Simulation summary

With PET-OMat-S (machine-learned potential), we obtain for KMg2Cd2As3 in R-3m a lowest q = 0 optical phonon frequency ν_opt (minus sign if imaginary) of 41.18 cm^-1.

Calculations on CsKH2I4 in No. 97 (external pressure of 1.5 GPa) with SCAN yield a calculated band gap of 4.04 eV.

With SOGGA, we obtain for 3R-CuAlO2 a formation enthalpy of -2.08 eV per atom.

Calculations on SnB2O3Cl2 in No. 157 with rVV10 yield a volume per atom of 13.5 Å³ per atom.

Calculations on CsLaZnTe3 in No. 63 with SevenNet-l3i5 (machine-learned potential) yield a volume per atom of 40.4 Å³ per atom. When CsLaZnTe3 (Cmcm) is measured, the volume is 37.97 Å³/atom (153 K, diffraction).

Calculations on Mg2SSe in P-4m2 with MN15 yield a calculated minimum direct band gap of 5.034 eV.

With PBEsol, we obtain for ZrNbTa2Ge2 in No. 99 an isotropically averaged Drude plasma energy of 4.151 eV, an intraband plasma frequency ωp (E ∥ ab) of 4.648 eV, a Drude ħω_p (c-axis component) of 2.913 eV, a directionally averaged resistivity–mean free path product of 16.56 10⁻¹⁶ Ω m², an in-plane ρ0 × λ (⊥ c) of 14.37 10⁻¹⁶ Ω m² and a ρ × λ parallel to the c axis of 23.85 10⁻¹⁶ Ω m².

Calculations on Sb2CrO2Se3 in No. 139 with PBEsol (remark: without LO-TO splitting) yield a highest phonon wavenumber at q = 0 (without LO–TO splitting) of 437 cm^-1.

Calculations on NbIrSn in No. 216 with SCAN (remark: doubtful: it includes the strain energy of another functional's geometry) yield a formation enthalpy of -0.77 eV per atom.

With r2SCAN, we obtain for GaAl2As2P in I-4m2 a mh* (harmonic average over directions) of 0.266 m0.

With SevenNet-0 (machine-learned potential), we obtain for Sc2HfTe4 in No. 65 a formation enthalpy of -1.12 eV per atom.

Calculations on Ga6N5As in No. 157 with WC (remark: doubtful: it includes the strain energy of another functional's geometry) yield a formation enthalpy of -0.52 eV per atom.

With BLYP, we obtain for Mg2PN3 in Cmc21 (-0.5% uniaxial strain along [001]) a calculated band gap of 3.69 eV. Measurements on unstrained Mg2PN3 (Cmc21) find a band gap of 5.3 eV (powder, N K-edge X-ray emission and absorption spectroscopy).

With OFR2, we obtain for MnCrB2 in No. 38 (constrained to the WCrB2 lattice) a density of states within about 0.2 eV of the Fermi energy of 0.592 states/eV per atom, an average electron speed at the Fermi level of 2.205 10⁵ m/s, a spin polarisation of the electronic states near the Fermi level of 31.88 % and a maximum local spin moment of 2.596 μB.

With r2SCAN, we obtain for Cd2SrWO6 in No. 12 a formation enthalpy of -2.08 eV per atom.

Calculations on HgZn3S3Te in R3m (+1.6% uniaxial strain along [1-100], other dimensions held) with r2SCAN yield an E_strain of 1.599 meV per atom and a uniaxial stress (tension positive) of 1.441 GPa.